MgLi2SiTe4 in No. 121, +1% uniaxial strain parallel to [100] / hybrid DFT (HSE06) / calculated energy band gap: 2.25 eV
BaSr3SbBr5 in No. 44, -0.8% (010) biaxial strain / DFT (PBEsol) / calculated energy band gap: 1.29 eV
SrRuO3 in I4/mcm, -2% uniaxial strain along [001] / MACE-MPA-0 (machine-learned potential) / average volume per atom: 12.5 A^3/atom [experiment: unstrained SrRuO3 (Pnma): volume 12.08 Å³/atom (diffraction)]
Pb2Si3C4Ge in No. 119, fixed Sn2Si3C4Ge cell / DFT (r2SCAN) (remark: without LO-TO splitting) / ω_max(Γ): 710 1/cm
CaCo2SiGe in No. 107 / HISS / mean density of states in a window of roughly ±0.2 eV centred on E_F: 0.195 states/eV per atom
HfIr2Ga in I4/mmm, -1.6% biaxial strain in the (001) plane / PET-OMat-S (machine-learned potential) / lowest q = 0 optical phonon frequency ν_opt (minus sign if imaginary): 113.8 1/cm
Al2BP3 in No. 156, 6 GPa / PBE0 / calculated energy band gap: 2.26 eV
InSbS in No. 11 / AM05 (remark: doubtful: it includes the strain energy of another functional's geometry) / ΔE_f: -0.30 eV per atom
Ag3ZrF7 in Cm / DFT (PBEsol) (remark: doubtful) / harmonic average of the effective mass of holes over crystal directions: 5.859 m_0
Sc2PdCu in No. 123 / hybrid DFT (HSE06) / calculated energy band gap: 0.00 eV
TiZr2MoN4 in No. 156 / BLYP / calculated energy band gap: 0.00 eV
TiNb3S8 in C2/m / DFT (LDA) / calculated energy band gap: 0.00 eV
Ta4W3 in P6/mmm / MS1 / average volume per atom: 17.4 A^3/atom
4H-germanium carbide / WC / calculated E_g^dir: 3.072 eV
H2CdO2 in No. 8 / DFT (r2SCAN) / average volume per atom: 10.0 A^3/atom [experiment: volume 9.85 Å³/atom (diffraction)]
Lu2Mn3NiSn4 in No. 21, fixed Lu2Mn3NiGe4 cell / DFT (r2SCAN) (remark: doubtful: a control may not isolate what it is meant to, or may not be quite as described) / net magnetic moment μ: 0.71 μB per atom